Simulation summary

C30H36Br2N2O4 (space group P-1), P = 0.5 GPa
functional: r²SCAN+D3(BJ)
remark: without LO-TO splitting
highest Γ-point phonon frequency: 3206 cm⁻¹

monoclinic KO3Cl
functional: DFT-PBEsol
remark: without LO-TO splitting
highest Γ-point phonon frequency: 936 cm⁻¹
measured: highest zone-centre phonon = 982 cm⁻¹ (Raman)

PuSi3 (space group Pm-3m)
functional: DFT-HSE06
remark: not the ground state; doubtful; without LO-TO splitting
highest Γ-point phonon frequency: 277 cm⁻¹

Ba2Sr2SiGe (space group P-4m2)
functional: DFT-PBEsol
remark: without LO-TO splitting
highest Γ-point phonon frequency: 190 cm⁻¹